Within r2SCAN meta-GGA, AlN [F-43m] (-0.75% uniaxial strain along [111]) is found to have a theoretical band gap of 3.89 eV. Experiment gives unstrained AlN (zincblende, F-43m) a band gap of 5.4 eV (indirect).
Within r2SCAN meta-GGA, orthorhombic InGaSbAs [Pmc21, No. 26] is found to have a theoretical band gap of 0.00 eV.
Within HSE06 hybrid DFT, tetragonal Mg2SnGeAs4 [I-4, No. 82] is found to have a theoretical band gap of 1.39 eV.
Cs3RbS2 [P-4m2] was studied in r²SCAN0, where its theoretical band gap equals 3.59 eV.
monoclinic Sn4SiGe3 [Cm, No. 8] was studied in HISS, where its theoretical band gap equals 0.32 eV.
Within PBEsol+DMFT, Ni3In2Se2 shandite (pressurized to 8 GPa) is found to have a theoretical band gap of 0.00 eV.
Within HSE06 hybrid DFT, AgAl3 [C2/c] is found to have a theoretical band gap of 0.00 eV.
Within HSE06 hybrid DFT, tetragonal ZrNbRu [I4mm, No. 107] (using the TaNbRu cell parameters) is found to have a theoretical band gap of 0.00 eV.
Within HSE06 hybrid DFT, MgCN2 [C2/m] is found to have a theoretical band gap of 5.05 eV.
Within DD-PBE0, Ir2SOCl2 [Pm] is found to have a theoretical band gap of 2.10 eV.
Within HSE06+D3, monoclinic lithium metaborate [C2/c, No. 15] is found to have a theoretical band gap of 7.74 eV. When LiBO2 (P21/c) is measured, the optical gap is 7.56 eV (vacuum-UV transmission cutoff).
Within GW (G0W0 from HSE06), Cu2Ga2Se3S [C2] (at 4 GPa) is found to have a theoretical band gap of 1.77 eV. When CuGaS0.5Se1.5 (alloy, I-42d) at ambient pressure is measured, the band gap is 1.87 eV (experimental value quoted from Samanta).
Within mBEEF, tetragonal tantalum disilicide [P4/nmm, No. 129] is found to have a theoretical band gap of 0.00 eV. When TaSi2 (P6222) is measured, the band gap is 0 eV (a metal, no gap).
Within DD-RSH-CAM, orthorhombic Ba5Sb4 [Cmce, No. 64] is found to have a theoretical band gap of 0.81 eV.
orthorhombic WSiC2 [Pmn21, No. 31] was studied in r2SCAN meta-GGA, where its theoretical band gap equals 0.00 eV.
CaCdPH [P63mc] was studied in B3PW91, where its theoretical band gap equals 2.31 eV.
Within DFT-LDA, rhombohedral sodium hydrogen selenide [R3m, No. 160] is found to have a theoretical band gap of 2.39 eV.
Rb2NaAgTiTe4 [C222] was studied in HSE06 hybrid DFT, where its theoretical band gap equals 1.72 eV.
Within DD-r²SCANH, monoclinic ScBiO3 [C2/m, No. 12] is found to have a theoretical band gap of 3.88 eV.
tetragonal AlGe2Sb [I-42d, No. 122] ((001) biaxial strain, ε = +0.8%) was studied in HSE06 hybrid DFT, where its theoretical band gap equals 0.70 eV.
tetragonal Zr2TiAg [P4/mmm, No. 123] was studied in MS1, where its theoretical band gap equals 0.00 eV.
Within r2SCAN meta-GGA, orthorhombic bismuth oxysulfide [Pnnm, No. 58] (pressurized to 4 GPa) is found to have a theoretical band gap of 1.19 eV.
rhombohedral Y2PbSnO6 [R-3, No. 148] was studied in GW (G0W0 from PBEsol), where its theoretical band gap equals 4.35 eV.
orthorhombic InAl3P3As [Pmm2, No. 25] ((001) plane strained biaxially by +1.5%, remaining dimensions unchanged) was studied in r2SCAN meta-GGA, where its theoretical band gap equals 1.82 eV.
C54-titanium disilicide ((100) biaxial strain, ε = -0.8%) was studied in optB88-vdW, where its theoretical band gap equals 0.00 eV. Experimentally, unstrained TiSi2 (face-centred orthorhombic, Fddd) has a band gap of 0 eV (a metal, no gap).
Within HSE12s, trigonal NiPd2In3 [P-3m1, No. 164] (using the Pd2PtIn3 cell parameters) is found to have a theoretical band gap of 0.00 eV.
hexagonal NiGaO3 [P63/mmc, No. 194] was studied in HSE06 hybrid DFT, where its theoretical band gap equals 0.00 eV.
Within HSE06 hybrid DFT, trigonal KAgZrF6 [P312, No. 149] is found to have a theoretical band gap of 5.41 eV.
Within DFT-LDA, tetragonal AlNiPt2 [P4/mmm, No. 123] is found to have a theoretical band gap of 0.00 eV.
Within AM05, Ta2Ru3C2N3 [P3m1] is found to have a theoretical band gap of 0.00 eV.
Within Hartree-Fock, orthorhombic Si2CN4 [Aea2, No. 41] is found to have a theoretical band gap of 12.86 eV.
Within evGW@r²SCAN, In3Al4SbAs6 [Cm] is found to have a theoretical band gap of 1.39 eV.